- TaGaRb4F12 (space group P-3m1, no. 164): PET-MAD-S 1.6 (machine-learned potential) (remark: without LO-TO splitting) highest zone-center phonon frequency 676 cm⁻¹
- HfZr3W2N6 (space group P-3m1): MACE-MPA-0 (machine-learned potential) (remark: without LO-TO splitting) highest zone-center phonon frequency 429 cm⁻¹
- Ga4SeS3 (space group Pm, no. 6): r²SCAN (remark: without LO-TO splitting) highest zone-center phonon frequency 387 cm⁻¹
- MoW2TaS8 (space group P-6m2, no. 187): GFN1-xTB (tight binding) (remark: without LO-TO splitting) highest zone-center phonon frequency 443 cm⁻¹
- ZnIn2S4 (zinc indium sulfide), 2D sheet, ε_biax = +1.2% in plane: GGA-PBE (remark: without LO-TO splitting) highest zone-center phonon frequency 356 cm⁻¹
- Ge3Si (space group P3m1, no. 156), under +1.8% shear between [1-100] and [0001]: GFN1-xTB (tight binding) (remark: without LO-TO splitting) highest zone-center phonon frequency 326 cm⁻¹
- CdAs2 (space group I4122), +2% biaxial strain in the (001) plane: GGA-PBEsol (remark: without LO-TO splitting) highest zone-center phonon frequency 251 cm⁻¹
- Al6Se7 (space group P21/m, no. 11): PET-OMat-S (machine-learned potential) (remark: without LO-TO splitting) highest zone-center phonon frequency 413 cm⁻¹
- SnSi2 (space group I-4m2, no. 119), biaxially strained by +0.8% in the (110) plane: PET-MAD-S 1.6 (machine-learned potential) (remark: without LO-TO splitting) highest zone-center phonon frequency 437 cm⁻¹
- AuPdAl2 (space group Fm-3m, no. 225): LDA (remark: without LO-TO splitting) highest zone-center phonon frequency 267 cm⁻¹
- Rh3Si2 (space group P-3m1, no. 164), biaxially strained by -1% in the (0001) plane: GGA-PBEsol (remark: without LO-TO splitting) highest zone-center phonon frequency 385 cm⁻¹
- InAlPSb (space group R3m), -2% biaxial strain in the (0001) plane: GGA-PBEsol (remark: without LO-TO splitting) highest zone-center phonon frequency 416 cm⁻¹
- rock-salt titanium carbide (space group Fm-3m, no. 225): PW91 (remark: without LO-TO splitting) highest zone-center phonon frequency 509 cm⁻¹
- SnZrPb2O6 (space group R3m, no. 160): SevenNet-l3i5 (machine-learned potential) (remark: without LO-TO splitting) highest zone-center phonon frequency 734 cm⁻¹
- zinc-blende aluminum phosphide (space group F-43m, no. 216): GFN1-xTB (tight binding) (remark: without LO-TO splitting) highest zone-center phonon frequency 369 cm⁻¹ [measured: zone-centre TO phonon 54.6 meV (300 K)]
- NbAu3Se4 (space group P-43m, no. 215): r²SCAN (remark: without LO-TO splitting) highest zone-center phonon frequency 265 cm⁻¹
- AuBr (gold(I) bromide) (space group P42/ncm, no. 138), biaxially strained by +1.6% in the (001) plane: PBE+D3(BJ) (remark: without LO-TO splitting) highest zone-center phonon frequency 241 cm⁻¹
- NbAs (space group I41md), -1% biaxial strain in the (001) plane: PET-OMAD-S (machine-learned potential) (remark: without LO-TO splitting) highest zone-center phonon frequency 278 cm⁻¹ [measured: unstrained NbAs (non-centrosymmetric body-centred tetragonal (NbAs type), I41md): highest zone-centre phonon 268.2 cm⁻¹ (single crystal, 300 K, polarized micro-Raman)]
- MoTe2 (molybdenum ditelluride), 2D sheet, ε_biax = -0.5% in plane: GGA-PBE (remark: without LO-TO splitting) highest zone-center phonon frequency 284 cm⁻¹
- δ-tungsten mononitride (space group P-6m2, no. 187): GGA-PBEsol (remark: without LO-TO splitting) highest zone-center phonon frequency 481 cm⁻¹
- GeSiO4 (space group P-421m, no. 113), uniaxial [001] strain of +0.5%: GGA-PBEsol (remark: without LO-TO splitting) highest zone-center phonon frequency 872 cm⁻¹
- Zn2SSe (space group P3m1, no. 156), uniaxial [11-20] strain of -1.5%: PET-OMat-S (machine-learned potential) (remark: without LO-TO splitting) highest zone-center phonon frequency 283 cm⁻¹
- Co4MoHf (space group F-43m, no. 216): SevenNet-l3i5 (machine-learned potential) (remark: without LO-TO splitting) highest zone-center phonon frequency 344 cm⁻¹
- Hg2SSe (space group P3m1, no. 156): MACE-MPA-0 (machine-learned potential) (remark: without LO-TO splitting) highest zone-center phonon frequency 219 cm⁻¹
- TiSiC2 (space group R3m, no. 160): GGA-PBEsol (remark: without LO-TO splitting) highest zone-center phonon frequency 754 cm⁻¹
- GaIn3Se3S (space group P3m1, no. 156): PET-OMat-S+D3(BJ) (machine-learned potential) (remark: without LO-TO splitting) highest zone-center phonon frequency 272 cm⁻¹
- In4AlSb5 (space group Imm2): PET-OMAD-S (machine-learned potential) (remark: without LO-TO splitting) highest zone-center phonon frequency 295 cm⁻¹
- HfTiS4 (space group P-3m1), -1.2% uniaxial strain along [0001]: r²SCAN+rVV10 (remark: without LO-TO splitting) highest zone-center phonon frequency 366 cm⁻¹
- rock-salt silicon carbide (space group Fm-3m, no. 225), biaxially strained by +2% in the (001) plane: PET-OMat-S (machine-learned potential) (remark: without LO-TO splitting) highest zone-center phonon frequency 509 cm⁻¹ [measured: unstrained SiC (3C (zinc blende), F-43m): highest zone-centre phonon 797.5 cm⁻¹ (292 K, FTIR reflectance)]
- α-quartz silica, biaxially strained by +1% in the (0001) plane: GGA-PBE (remark: without LO-TO splitting) highest zone-center phonon frequency 1140 cm⁻¹ [measured: unstrained SiO2 (P3221): highest zone-centre phonon 1157 cm⁻¹ (1.5 K, infrared reflectivity fit)]
- SnGe (space group Fmmm, no. 69), under +0.75% shear between [010] and [100]: PET-OMAD-S (machine-learned potential) (remark: without LO-TO splitting) highest zone-center phonon frequency 203 cm⁻¹
- ZnHgS2 (space group R3m, no. 160), 2 GPa: Stillinger-Weber (force field) (remark: without LO-TO splitting) highest zone-center phonon frequency 462 cm⁻¹